Comparing methods with experiment: Young's modulus

stannite-type Cu2CoSnSe4
- experiment: 60.2 GPa (polycrystal, 97% dense, from ultrasonic speeds of sound)
- calculated, r²SCAN: 70.8 GPa

yttrium iron garnet (Y3Fe5O12)
- experiment: 200 GPa (microwave ferrite substrate)
- experiment: 200.6 GPa (garnet, 298 K, Hill average of single-crystal stiffnesses)
- experiment: 200.5 GPa (polycrystal, 295 K)
- calculated, HSEsol: 212 GPa
- calculated, GGA-PBE: 171 GPa
- calculated, revPBE: 164 GPa
- calculated, HSE: 204 GPa
- calculated, DFT-LDA: 189 GPa
- calculated, r²SCAN: 196 GPa
- calculated, GGA-PBEsol: 180 GPa
- calculated, PBE0: 204 GPa

bcc Fe (Im-3m)
- experiment: 211.4 GPa (293 K, soft)
- experiment: 207 GPa (ingot iron)
- calculated, DFT-LDA: 305.8 GPa
- calculated, GGA-PBEsol: 266.5 GPa
- calculated, r²SCAN: 177 GPa
- calculated, RPBE: 186 GPa
- calculated, SevenNet-0 (machine-learned potential): 139.6 GPa
- calculated, optB86b-vdW: 244.5 GPa
- calculated, GGA-PBE: 221.1 GPa
- calculated, EAM (force field): 207.7 GPa

graphite (C) (P63/mmc)
- experiment: 979 GPa (graphite, single crystal, whisker, along its axis)
- experiment: 1000 GPa (graphite, single crystal, whisker, tensile along whisker axis)
- experiment: 980 GPa (graphite, single crystal, whisker, along its axis)
- experiment: 998 GPa (graphite, single crystal, whisker, along whisker axis)
- calculated, rev-vdW-DF2: 281.2 GPa
- calculated, optB88-vdW: 288.2 GPa
- calculated, DFT-LDA: 282 GPa
- calculated, rVV10: 275 GPa
- calculated, r2SCAN+D4: 286 GPa
- calculated, GFN1-xTB (tight binding): 275.2 GPa
- calculated, r2SCAN+rVV10: 291 GPa

Ti3SiC2 (P63/mmc)
- experiment: 338.8 GPa (hexagonal 312 MAX phase, ceramic, 300 K, ultrasonic pulse-echo)
- experiment: 326 GPa
- calculated, GGA-PBE: 334 GPa
- calculated, HSE: 379 GPa
- calculated, r²SCAN: 354 GPa
- calculated, PBE0: 385 GPa
- calculated, HSE06+D3: 422 GPa
- calculated, optB88-vdW: 330 GPa
- calculated, GGA-PBEsol: 360 GPa
- calculated, DFT-LDA: 373 GPa

NaCl-type KI
- experiment: 14 GPa
- experiment: 15.34 GPa (NaCl structure, polycrystal, 298 K, Voigt-Reuss-Hill average of single-crystal constants, from single-crystal elastic constants)
- experiment: 15 GPa (polycrystal, 298 K)
- calculated, r2SCAN+D3: 18.2 GPa
- calculated, GGA-PBE: 14.44 GPa
- calculated, TPSS: 13.34 GPa
- calculated, PBE0: 15.2 GPa
- calculated, r²SCAN: 16.92 GPa
- calculated, r2SCAN+D4: 17.6 GPa
- calculated, HSE: 15.2 GPa
- calculated, optB88-vdW: 17.8 GPa

portlandite (Ca(OH)2)
- experiment: 52.2 GPa (single crystal, Brillouin scattering)
- experiment: 38 GPa
- experiment: 51.4 GPa (single crystal, Brillouin scattering)
- calculated, GGA-PBEsol: 54 GPa
- calculated, HSEsol: 54.9 GPa
- calculated, r²SCAN: 57 GPa
- calculated, r2SCANh: 56.8 GPa
- calculated, PBE0: 46.8 GPa
- calculated, MS2: 50.7 GPa
- calculated, GGA-PBE: 43.4 GPa
- calculated, DFT-LDA: 65.64 GPa

CsCl-type CsBr (Pm-3m)
- experiment: 22.7 GPa (polycrystal, 260 K, Hill average computed from single-crystal elastic constants)
- experiment: 22 GPa
- experiment: 22.39 GPa (CsCl structure, polycrystal, 298 K, Voigt-Reuss-Hill average of single-crystal constants, from single-crystal elastic constants)
- experiment: 22.2 GPa (polycrystal, 300 K, Hill average computed from single-crystal elastic constants)
- calculated, r2SCAN+rVV10: 28 GPa
- calculated, RPBE: 9.28 GPa
- calculated, DFT-LDA: 30.72 GPa
- calculated, GGA-PBE: 16.82 GPa
- calculated, PET-MAD-S 1.6 (machine-learned potential): 23.8 GPa
- calculated, r²SCAN: 23.55 GPa
- calculated, HSE: 18.8 GPa
- calculated, GGA-PBEsol: 23.78 GPa